Calculated properties

Sn3S4Se2 (C2/m, No. 12), uniaxially strained by -1.5% along [010]
functional: r2SCAN+D3(BJ)
cell volume per atom: 24.1 Å3/atom

Mo2Ru (Fd-3m)
functional: N12
cell volume per atom: 15.4 Å3/atom

Mg2BeS3 (Cc, No. 9)
functional: PBEsol
cell volume per atom: 19.4 Å3/atom

awaruite (Ni3Fe)
functional: r2SCAN
cell volume per atom: 10.8 Å3/atom
experiment: volume = 11.14 Å³/atom (diffraction)

ordered K2S0.5Se0.5 (R-3m, No. 166)
functional: PET-OMAD-S+D3(BJ) (machine-learned potential)
cell volume per atom: 32.7 Å3/atom

Hf2TiCoV4Ge4 (Amm2, No. 38), at p = 5 GPa
functional: SG4
cell volume per atom: 14.8 Å3/atom

MgLa2HfO6 (R-3, No. 148)
functional: LDA+U
cell volume per atom: 12.5 Å3/atom

CsRbK2ZnSb2 (R3m, No. 160)
functional: HSE06
cell volume per atom: 48.0 Å3/atom

strontium nitride (Sr3N2) (R-3c, No. 167)
functional: MS1
cell volume per atom: 22.9 Å3/atom

CdZn3Hg2S5Se (Cm), +2.4% biaxial strain in the (001) plane
functional: PBEsol
cell volume per atom: 23.1 Å3/atom

Sr2CuZn (R3m, No. 160), uniaxially strained by +1.2% along [11-20]
functional: PET-MAD-S 1.6 (machine-learned potential)
cell volume per atom: 33.2 Å3/atom

ordered Sr0.5Ca0.5Sb2 (P-1, No. 2), +1% (001) biaxial strain
functional: optB88-vdW
cell volume per atom: 31.7 Å3/atom

ordered Ba0.5Sr0.5Al2O4 (P1, No. 1)
functional: PBEsol
cell volume per atom: 14.3 Å3/atom

LaNi2As2 (I4/mmm, No. 139), +1.5% (001) biaxial strain
functional: r2SCAN
cell volume per atom: 17.4 Å3/atom

MoCu2Au2 (P-3m1, No. 164)
functional: rev-vdW-DF2
cell volume per atom: 15.2 Å3/atom

BaZnGa (P-6m2, No. 187)
functional: HISS
cell volume per atom: 29.6 Å3/atom

CaLaCd2 (Fm-3m, No. 225)
functional: SevenNet-0 (machine-learned potential)
cell volume per atom: 29.6 Å3/atom

Sr2Au4ZnAgAl4 (C2/m, No. 12)
functional: PBEsol
cell volume per atom: 20.5 Å3/atom

GaAl5P5As (Cm, No. 8), -2% (001) biaxial strain
functional: PET-OMAD-S (machine-learned potential)
cell volume per atom: 20.2 Å3/atom

InBiO4 (Cmcm)
functional: WC
cell volume per atom: 15.4 Å3/atom

zinc-blende gallium nitride, +3% (110) biaxial strain
functional: PBEsol
cell volume per atom: 11.9 Å3/atom
experiment: unstrained GaN (P63mc): volume = 11.52 Å³/atom (diffraction)

Sn7Ge3PbSi (P3m1, No. 156)
functional: LDA
cell volume per atom: 29.2 Å3/atom

2H-Si0.5Ge0.5, at p = 2 GPa
functional: r2SCAN
cell volume per atom: 20.8 Å3/atom

GeSiN2O (Cc)
functional: LDA
cell volume per atom: 12.7 Å3/atom

AgCu7 (P4/mmm)
functional: SevenNet-0 (machine-learned potential)
cell volume per atom: 12.6 Å3/atom

NbAs (P4/nmm)
functional: AM05
cell volume per atom: 17.0 Å3/atom
experiment: NbAs (I41md): volume = 17.39 Å³/atom (diffraction)

GePb2Te3 (P-3m1, No. 164), at p = 6 GPa
functional: PET-OMAD-S (machine-learned potential)
cell volume per atom: 27.6 Å3/atom

ordered CdBeS1.5Se0.5 (Amm2, No. 38)
functional: PBEsol
cell volume per atom: 19.6 Å3/atom

Ag5Al (P4/mmm, No. 123), at p = 6 GPa
functional: r2SCAN
cell volume per atom: 16.1 Å3/atom

TiNb2Ru2N5 (P3m1, No. 156)
functional: PBEsol
cell volume per atom: 10.1 Å3/atom

Y3CuAl5 (P-62m, No. 189)
functional: LDA
cell volume per atom: 19.3 Å3/atom

MgY2O4 (Cmce, No. 64)
functional: SevenNet-0 (machine-learned potential)
cell volume per atom: 12.7 Å3/atom